Task: estimate the r²SCAN+D3(BJ) result for a sheet of WMoS2Te2 [Cm] (2 layers).
Answer: average distance from each atom to its closest neighbor 2.513 angstrom, thickness excluding van der Waals radii 9.963 angstrom and mean interlayer distance 6.596 angstrom

Task: estimate the PBE+D3(BJ) result for a nanosheet of HfTaS2Te2 [P2/m, monoclinic] (1 layer).
Answer: vacuum work function 4.6 eV

Task: estimate the PBEsol result for In substituting for Sn in SnGeSe4 [I-4] (1 in 5) (remark: doubtful: it includes the strain energy of another functional's geometry).
Answer: energy of substitution 0.2 eV

Task: estimate the HSE06@PBE result for NaNCO(11-20) [R3m, rhombohedral] (5.2 Å film).
Answer: calculated direct gap Eg,dir 5.714 eV

Task: estimate the r²SCAN+D4 result for a sheet of BiSbTe3 [P2/m] (1 layer).
Answer: E_vac − E_VBM 5.2 eV

Task: estimate the PBE+D3 result for a S_N center (site 1 of 4) in α-Si3N4 (1 in 16) (remark: doubtful: it includes the strain energy of another functional's geometry).
Answer: energy of substitution 5.4 eV

Task: estimate the PBEsol result for the (11-20) surface of In2GaP3 [P3m1] (6.1 Å film).
Answer: calculated band-gap energy 0.5 eV

Task: estimate the PBEsol result for In3Al2GaN6 [P31m, trigonal].
Answer: estimated Vickers hardness (empirical correlation) 11.16 GPa, isotropic aggregate VP 6.638 km s⁻¹, S-wave velocity of the polycrystalline material 3.554 km s⁻¹ and θD from elastic constants 501.8 K

Q: What does PBEsol give for ilmenite-type LiNbO3(0001) (18.9 Å film)?
A: The conduction band minimum below the vacuum level is 2.8 eV.
Experiment gives LiNbO3 (R3c) an electron affinity of 1.5 eV.

Task: estimate the PBE+D3(BJ) result for a V_S^0 center (2-fold site) in Sb2S3 [C2/m, monoclinic] (30-atom cell, Sb-rich).
Answer: ΔEf 1.1 eV

Q: What does GFN1-xTB (tight binding) give for SnGeSi22 [P1, triclinic]?
A: The B0 is 83 GPa.

Task: estimate the LDA result for LiFeSSe [P3m1, trigonal].
Answer: mean atomic volume 17 Å3/atom

Q: What does PBE give for L10 NiFe?
A: The net magnetization is 1.6 Bohr magnetons per atom.
Experiment gives Fe0.5Ni0.5 (alloy, Fm-3m) a saturation moment per atom of 1.69 μB (experimental value quoted from Swartzendruber et al.).

Task: estimate the GFN1-xTB (tight binding) result for ordered Al0.5Ga0.5As [P4/mmm, tetragonal].
Answer: mean atomic volume 18 Å3/atom

Q: What does PBE give for ordered Al0.5Ga0.5N [Cm, monoclinic]?
A: The maximum zone-centre vibrational frequency of the computational cell is 696.4 cm-1 and the excess enthalpy over a mechanical mixture of P63mc GaN and P63mc AlN is 3.549 meV per atom.

Task: estimate the PBE+D3(BJ) result for W2MoS3Se3 [Cm, monoclinic].
Answer: mean interlayer distance 6.232 angstrom

Task: estimate the PBEsol result for a Pt_Ge^0 center in ordered TiPtGe0.5Si0.5 [P-4m2, tetragonal] (under -0.75% of biaxial strain in the (001) plane, 48-atom cell).
Answer: average outward breathing displacement of the defect's nearest neighbours 0.126 angstrom and max. displacement of host atoms 0.127 angstrom

Q: What does LDA give for a nanosheet of VS2 [P-3m1, trigonal] (3 layers)?
A: The vacuum work function is 5.8 eV.

Q: What does PBE+D3(BJ) give for a nanosheet of HfTaSe4 [C2/m, monoclinic] (1 layer)?
A: The cleavage energy Ecl is 0.5 J m⁻².

Task: estimate the LDA result for alpha-Sc(0001) (15.3 Å film).
Answer: vacuum work function 3.7 eV
Experiment gives Sc (hcp, P63/mmc) a work function of 3.5 eV.

Q: What does PBE give for YTlGe(010) [Cmcm, orthorhombic] (10.3 Å film)?
A: The vacuum work function is 3.3 eV.

Q: What does LDA give for Mn2CoIrSi2 [Pmc21, orthorhombic]?
A: The DOS within ~0.4 eV of EF is 0.871 states/eV per atom, the spin polarisation in the vicinity of the Fermi level is -7.99 %, the maximum site-projected spin moment is 2.614 Bohr magnetons and the excess enthalpy over a mechanical mixture of Pnma MnCoSi and Pnma MnIrSi is 14.39 meV per atom.

Q: What does PBE give for CoSnO3 [R32, rhombohedral] (remark: doubtful)?
A: The DOS within ~0.4 eV of EF is 0.454 states/eV per atom and the spin polarisation in the vicinity of the Fermi level is -93.86 %.

Q: What does PBE give for monoclinic HfO2?
A: The heat of formation is -3.6 eV per atom.
Experimentally, it has a formation enthalpy of -3.9547 eV/atom (monoclinic, 298 K).